Computed values

BiSbO4 (bismuth antimonate) [Cmmm, No. 65], (001) plane strained biaxially by +1.6% | HSE06@PBE | theoretical smallest valence-to-conduction band gap at the same k-point: 2.988 eV
ordered Mg0.4Zn0.6O [R3m, No. 160], -1% axial strain in the [0001] direction | PBEsol+D3 | theoretical smallest valence-to-conduction band gap at the same k-point: 1.488 eV [experimental value: Mg0.4Zn0.6O (alloy, wurtzite, P63mc): optical gap 4.35 eV (film, 298 K, approximate, excitonic absorption edge, barrier layers, optical transmittance)]
Sr2PbTiO6 [P4/mmm, No. 123] | WC | theoretical smallest valence-to-conduction band gap at the same k-point: 1.108 eV
3C-silicon carbide [F-43m, No. 216], (001) plane strained biaxially by -0.5% | GW (G0W0@PBE) | theoretical smallest valence-to-conduction band gap at the same k-point: 5.618 eV [experimental value: unstrained SiC (3C, F-43m): smallest direct gap 5.8 eV (X5v-X1c critical point transition, assigned with band calculation, reflectivity)]
SnGeSiN4 [Cm, No. 8], (001) plane strained biaxially by +1% | PBEsol | theoretical smallest valence-to-conduction band gap at the same k-point: 1.030 eV
GeBi2Te4, two-dimensional crystal | PBE | theoretical smallest valence-to-conduction band gap at the same k-point: 1.222 eV
Al3P2As [P3m1, No. 156] | HSE06+D3(BJ) | theoretical smallest valence-to-conduction band gap at the same k-point: 3.258 eV
trigonal Se [P3121], +2% uniaxial strain along [11-20], other dimensions held | PBE+D3+SOC (remark: doubtful: it relaxed to a cell whose proportions differ from the given one's by over 8%) | theoretical smallest valence-to-conduction band gap at the same k-point: 0.316 eV [experimental value: unstrained Se (P3221): smallest direct gap 1.95 eV (at an unstated temperature)]
wurtzite gallium(III) arsenide, +1.2% axial strain in the [0001] direction | B3LYP | theoretical smallest valence-to-conduction band gap at the same k-point: 1.528 eV [experimental value: unstrained GaAs (sphalerite, F-43m): band gap 1.42 eV (298 K)]
WMoSSe3 [P3m1], +3% biaxial strain in the (0001) plane, other dimensions held | LDA | theoretical smallest valence-to-conduction band gap at the same k-point: 0.984 eV
SrFCl [P4/nmm, No. 129], at the lattice parameters of BaFCl | PBE0@PBE | theoretical smallest valence-to-conduction band gap at the same k-point: 7.132 eV
Rb2CaH4 [I4/mmm, No. 139], (110) plane strained biaxially by -3% | HSE06@PBE | theoretical smallest valence-to-conduction band gap at the same k-point: 4.471 eV
ordered Mg0.5Zn0.5O [P3m1, No. 156], (10-10) plane strained biaxially by -3% | vdW-DF-cx | theoretical smallest valence-to-conduction band gap at the same k-point: 2.426 eV [experimental value: Mg0.5Zn0.5O (alloy, P63mc): band gap 4.5 eV (film)]
ordered Ge0.2Si0.8C [I-4, No. 82], -3% [110] uniaxial strain, lateral dimensions fixed | LDA | theoretical smallest valence-to-conduction band gap at the same k-point: 1.768 eV
In3GaSe3S [P3m1, No. 156], +2.25% (0001) biaxial strain, out-of-plane dimension fixed | PBE+D3(BJ) (remark: doubtful: the gap is so narrow that the bands may be crossed or inverted) | theoretical smallest valence-to-conduction band gap at the same k-point: 0.136 eV
CdCo2O4 (cadmium cobaltite) [Pmmn, No. 59] | HSE03 | theoretical smallest valence-to-conduction band gap at the same k-point: 3.123 eV
γ-InSe [R3m], -3% uniaxial strain along [0001] | LDA (remark: doubtful: the gap is so narrow that the bands may be crossed or inverted) | theoretical smallest valence-to-conduction band gap at the same k-point: 0.140 eV [experimental value: unstrained InSe (rhombohedral, R3m): smallest direct gap 1.35 eV]
MgO (magnesia) | GW (G0W0@PBE) | theoretical smallest valence-to-conduction band gap at the same k-point: 7.223 eV [experimental value: band gap 7.7 eV (rock salt)]
rocksalt barium telluride, -2.4% axial strain in the [001] direction | PBEsol0 | theoretical smallest valence-to-conduction band gap at the same k-point: 3.268 eV
NaLiNb2O6 [R3], -3.6% biaxial strain in the (0001) plane | HSE06@PBE | theoretical smallest valence-to-conduction band gap at the same k-point: 5.246 eV
A-type lutetium(III) oxide, (0001) plane strained biaxially by +0.75% | HSE06@PBE | theoretical smallest valence-to-conduction band gap at the same k-point: 5.783 eV [experimental value: unstrained Lu2O3 (Ia-3): band gap 5.5 eV (optical edge)]
epsilon-iron monosilicide, +2% (111) biaxial strain, out-of-plane dimension fixed | PBEsol (remark: doubtful: the gap is so narrow that the bands may be crossed or inverted) | theoretical smallest valence-to-conduction band gap at the same k-point: 0.142 eV [experimental value: unstrained FeSi (cubic FeSi (B20), P213): smallest direct gap 0.07 eV (single crystal, 7 K, spectroscopic ellipsometry)]
Sr2BN2Br [R-3m, No. 166], (0001) plane strained biaxially by -3% | revPBE+D3(BJ) | theoretical smallest valence-to-conduction band gap at the same k-point: 3.503 eV
LiLaTi2O6 [P4/mmm, No. 123] | r²SCANh | theoretical smallest valence-to-conduction band gap at the same k-point: 3.455 eV
LuGa2AlO6 [Cm, No. 8] | HSE06@PBE | theoretical smallest valence-to-conduction band gap at the same k-point: 5.075 eV
hexagonal α-aluminium sulphide, (0001) plane strained biaxially by -1% | HSE06@PBE | theoretical smallest valence-to-conduction band gap at the same k-point: 4.300 eV [experimental value: unstrained Al2S3 (α, P61): band gap 4.1 eV (300 K)]
Re3Te2Se2Br, two-dimensional crystal, biaxial strain ε∥ = +1% | HSE06@PBE | theoretical smallest valence-to-conduction band gap at the same k-point: 1.794 eV
Al2Te3 (aluminium telluride) [Cc, No. 9] | LDA | theoretical smallest valence-to-conduction band gap at the same k-point: 1.256 eV [experimental value: Al2Te3 (wurtzite, P63mc): optical gap 2.2 eV (300 K)]
ScInAl2N4 [I-4, No. 82], +1.2% axial strain in the [001] direction | HSE06 | theoretical smallest valence-to-conduction band gap at the same k-point: 3.990 eV
chalcopyrite copper gallium telluride [I-42d, No. 122] | PBE | theoretical smallest valence-to-conduction band gap at the same k-point: 0.196 eV [experimental value: band gap 1.23 eV (chalcopyrite)]
SnSSe [R3m, No. 160], +1.6% axial strain in the [1-100] direction | PBE0@PBE | theoretical smallest valence-to-conduction band gap at the same k-point: 1.935 eV
CdSnSSe [R3m, No. 160] | TASK | theoretical smallest valence-to-conduction band gap at the same k-point: 1.252 eV